Calculated properties

formula	space group	case	functional	remark	result	measured
NbCrGe	P-62m, No. 189	(10-10) surface plane, 5.8 Å slab	PET-OMat-S (machine-learned potential)	-	surface energy 2.31 J/m2	-
ordered Mg0.6Zn0.4O	C2/m, No. 12	-	DFT (LDA)	doubtful	hole mass (harmonic mean over directions) 0.962 m_e	-
NbVSn2O8	Immm, No. 71	-	HSEsol	-	net moment 0.17 μB/atom	-
FeCoNi	Imm2	(010) surface, 7.0 Å film	DFT-PBEsol	-	mean distance to the nearest neighbour 2.427 Å; distance between the film's outermost nuclei 5.218 Å; shortest distance between two atoms 2.411 Å	-
SrBiO2Cl	Cmcm, No. 63	(100) surface plane, 11.4 Å slab	PBE+D3(BJ)	doubtful: it includes the strain energy of another functional's geometry	surface energy 1.13 J/m2	-
rock salt tantalum carbide	-	-	PET-MAD-S 1.6 (machine-learned potential)	-	volume 11.1 Å³/atom	volume = 11.04 Å³/atom (diffraction)
Ag3Al	Pmmn, No. 59	(100) surface plane, 9.2 Å slab	DFT-PBEsol	-	surface energy 1.05 J/m2	-
GaVC2	P3m1, No. 156	-	revPBE	doubtful: it includes the strain energy of another functional's geometry	energy of formation 0.39 eV/atom	-
ordered W0.75Mo0.25S2	Pmm2, No. 25	neutral vacancy on the S sublattice (VS) (site 3 of 4), pure-element reservoirs, 24-atom supercell	r2SCAN+D3(BJ)	-	defect formation energy 3.53 eV	-
Mg3SiGe2N3P3	P31m, No. 157	-	optB88-vdW	-	hole mass (harmonic mean over directions) 0.358 m_e	-
cubic sodium selenoantimonate	I-43m, No. 217	(001) surface plane, 11.1 Å slab	r2SCAN+D4	-	electron affinity 4.39 eV	-
α-quartz silica	P3_121, No. 152	(0001) surface plane, 9.1 Å slab	DFT-PBEsol	-	electron affinity 4.69 eV	SiO2 (amorphous): electron affinity = 0.9 eV (298 K)